First-principles data

With SCAN, we obtain for ordered Ga0.25Al0.75Sb [Pm, monoclinic] a calculated band gap of 0.7 eV.
With DFT (PBE), we obtain for ordered Cd0.375Mg0.375Zn0.25S0.625Se0.375 [Cm, monoclinic] an energy of formation of -0.9 eV per atom.
Calculations on La2Y2Sc3AlO12 [P-4, tetragonal] with DFT (PBEsol) yield an energy of formation of -3.5 eV per atom.
With DFT (PBE), we obtain for a (11-20) slab of PbSiGe2 [P3m1, trigonal] (8.5 Å thick film) a density of states within about 0.2 eV of the Fermi level of 0.357 states/eV per atom.
With PBE+U, we obtain for a (100) slab of wakefieldite (YVO4) (3.6 Å thick film) a calculated band gap of 3.5 eV. When bulk YVO4 (I41/amd) is measured, the band gap is 3.7 eV (host lattice of activated phosphor).
With DFT-LDA, we obtain for lead incorporated on the indium sublattice in CuInSSe [P3m1, trigonal] (substitution level 1/9) (remark: doubtful: it includes the strain energy of another functional's geometry) a substitution energy of 0.4 eV.
With DFT (PBEsol), we obtain for rhombohedral LaGaO3 [R-3c] a volume of 12 Å³ per atom. In experiments on LaGaO3 (R-3c), the volume is 11.91 Å³/atom (diffraction).
With DFT (PBEsol), we obtain for a neutral Ge vacancy in α-quartz GeO2 [P3221] (27-atom cell, Ge-rich) a defect formation energy of 11.9 eV.
Calculations on Ga substituting for Si (site 1 of 2) in LuSi2NbO8 [I-4m2] (1 in 6) with DFT (PBEsol) yield a substitution energy of 5.9 eV.
Calculations on a neutral hafnium vacancy (site 1 of 4) in ordered Hf0.8Zr0.2N [Cm, monoclinic] (30 atoms per supercell) with DFT (PBEsol) yield a density of states within about 0.4 eV of the Fermi level of 0.303 states/eV per atom.
With DFT (PBE), we obtain for neutral antisite lead on the bromine sublattice in Pb2F2ClBr [P4mm, tetragonal] (24-atom supercell, referenced to the pure elements) (remark: doubtful: it includes the strain energy of another functional's geometry) a defect formation energy of 4.7 eV.
With DFT-LDA, we obtain for a (11-20) slab of ordered Cd0.4Zn0.6S0.6Se0.4 [R3m, rhombohedral] (7.9 Å thick film) an ionization potential of 6.2 eV.